{"compound": "LiInSe", "space_group": "C2/m, monoclinic", "system": "external pressure of 4 GPa", "method": "DFT-r2SCAN", "density of states N(E) averaged over approximately E_F ± 0.4 eV [states/eV per atom]": 0.134}
{"compound": "Mo3NbS7Se", "space_group": "P3m1, trigonal", "method": "PBE+D3(BJ)", "volume per atom [Å^3/atom]": 17.9}
{"compound": "Al", "space_group": "R-3m, rhombohedral", "method": "rSCAN", "density of states N(E) averaged over approximately E_F ± 0.4 eV [states/eV per atom]": 0.213}
{"compound": "MnO2", "space_group": "Pnnm", "method": "DFT-PBEsol", "density of states N(E) averaged over approximately E_F ± 0.2 eV [states/eV per atom]": 0.235, "maximum atom-resolved spin moment [Bohr magnetons]": 2.424, "lab value": "MnO2 (P42/mnm): ordered moment = 2.34 μB (for Mn)"}
{"compound": "Ge2Si", "space_group": "C2/m, monoclinic", "system": "+1% biaxial strain parallel to (001)", "method": "B3PW91", "calculated minimum direct band gap [eV]": 1.885}
{"compound": "CsTe2Se6", "space_group": "R-3m, rhombohedral", "method": "MACE-MPA-0 (machine-learned potential)", "ΔH_f [eV per atom]": -0.14}
{"compound": "Al5P2As2Sb", "space_group": "Imm2, orthorhombic", "method": "DFT (LDA)", "ΔH_f [eV per atom]": -0.46}
{"compound": "MnNi", "space_group": "P4/mmm, tetragonal", "method": "DFT-PBEsol", "maximum atom-resolved spin moment [Bohr magnetons]": 2.624}
{"compound": "HgCdMg3SSe4", "space_group": "Pm, monoclinic", "method": "DFT-PBEsol", "electron effective mass [m_0]": 0.10}
{"compound": "Si3GeO8", "space_group": "Pmmm", "method": "HSE06@PBE", "calculated minimum direct band gap [eV]": 6.119}
{"compound": "L11 CuNi", "space_group": "R-3m, rhombohedral", "method": "PW91", "remark": "doubtful", "density of states N(E) averaged over approximately E_F ± 0.2 eV [states/eV per atom]": 0.841}
{"compound": "Al4SbP3", "space_group": "P-43m, cubic", "system": "ε_[001] = +1%, uniaxial", "method": "HSE06@PBE", "calculated band gap [eV]": 1.20}
{"compound": "Ga3AlAs4", "space_group": "Pmm2", "system": "+2% biaxial strain in the (100) plane, other dimensions held", "method": "MS2", "m_h* (harmonic average over directions) [m_0]": 0.138}
{"compound": "K2PtCl6-type MoRb2Cl6", "method": "DFT-PBEsol", "frequency of the lowest Γ-point optical mode (negative values denote imaginary frequencies) [cm^-1]": 51.43}
{"compound": "MoS2", "system": "two-dimensional (2D) nanosheet", "method": "Stillinger-Weber (force field)", "frequency of the lowest Γ-point optical mode (negative values denote imaginary frequencies) [cm^-1]": 269.6}
{"compound": "In2Ge2O7", "space_group": "Fd-3m", "system": "+1.2% biaxial strain in the (001) plane", "method": "GLLB-SC", "remark": "doubtful", "m_h* (harmonic average over directions) [m_0]": 1.172}
{"compound": "trigonal K2GeF6", "method": "HSE03", "calculated band gap [eV]": 8.40}
{"compound": "zinc-blende SiGe", "system": "+0.5% biaxial strain parallel to (001)", "method": "GFN1-xTB (tight binding)", "calculated band gap [eV]": 0.29, "lab value": "Si0.5Ge0.5 (alloy, amorphous): optical gap = 1.45 eV (film, hydrogenated a-Si,Ge:H, about 50 at.% Ge, glow discharge, Tauc plot)"}
{"compound": "Co6ZrSi2Ge4", "space_group": "P-6m2, hexagonal", "method": "MACE-MPA-0 (machine-learned potential)", "volume per atom [Å^3/atom]": 13.0}
{"compound": "Hf2LaKO6", "space_group": "Amm2, orthorhombic", "system": "with the lattice vectors of KLaTi2O6", "method": "DFT-r2SCAN", "calculated band gap [eV]": 4.22}
{"compound": "Ge3Si5C4", "space_group": "Pm", "system": "at 10 GPa", "method": "DFT-PBE", "density of states N(E) averaged over approximately E_F ± 0.4 eV [states/eV per atom]": 0.176}
{"compound": "YSc6N7", "space_group": "R-3m", "method": "PET-OMat-S (machine-learned potential)", "volume per atom [Å^3/atom]": 12.0}
{"compound": "CuVO4", "space_group": "Imma, orthorhombic", "method": "DFT-PBE", "calculated band gap [eV]": 0.28}
{"compound": "MoWS2Se2", "space_group": "P3m1, trigonal", "system": "+1% biaxial strain parallel to (0001)", "method": "optB88-vdW", "remark": "doubtful: the k-points may have missed a band edge, or a crossing of bands", "electron effective mass [m_0]": 0.56}
{"compound": "ZnHgTe2", "space_group": "R3m, rhombohedral", "method": "PET-MAD-S 1.6 (machine-learned potential)", "G_VRH [GPa]": 17.52, "VRH Young's modulus [GPa]": 46.23, "elastic constant C11 [GPa]": 67.35, "elastic constant C12 [GPa]": 29.26, "elastic constant C13 [GPa]": 27.51, "elastic constant C33 [GPa]": 81.70}
{"compound": "InAl3O6", "space_group": "Pm", "method": "GW (G₀W₀@PBEsol)", "calculated band gap [eV]": 3.74}
{"compound": "AgNa2I3", "space_group": "P-3m1, trigonal", "method": "MACE-MPA-0 (machine-learned potential)", "elastic constant C44 [GPa]": 8.81, "Poisson's ratio (Voigt–Reuss–Hill average)": 0.328, "longitudinal wave speed c_L in a polycrystal [km/s]": 2.567, "transverse wave speed c_T in a polycrystalline solid [km/s]": 1.300, "Debye temperature (elastic) [K]": 135.6}
{"compound": "GaSe", "space_group": "P63/mmc, hexagonal", "system": "initially wurtzite", "method": "DFT (LDA)", "volume per atom [Å^3/atom]": 24.4, "lab value": "GaSe (P-6m2): volume = 24.14 Å³/atom (diffraction)"}
{"compound": "Mo3W2", "space_group": "C2/m, monoclinic", "system": "ε_[001] = +2%, uniaxial", "method": "DFT-r2SCAN", "longest Mo–X distance (X = first-shell neighbor) [Å]": 2.796, "mean transverse strain ε_trans [%]": -0.618}
{"compound": "Nb2TaZrN4", "space_group": "P-6m2, hexagonal", "method": "r2SCAN+rVV10", "remark": "doubtful: it includes the strain energy of another functional's geometry", "ΔH_f [eV per atom]": -1.54}
{"compound": "CaK2C2O6", "space_group": "R-3m, rhombohedral", "system": "ε_[1-100] = +3%, uniaxial", "method": "DFT-PBEsol", "calculated band gap [eV]": 4.40}
{"compound": "ZrSc2MgO6", "space_group": "P21/c, monoclinic", "method": "MACE-MPA-0 (machine-learned potential)", "G_VRH [GPa]": 77.38, "VRH Young's modulus [GPa]": 198.5}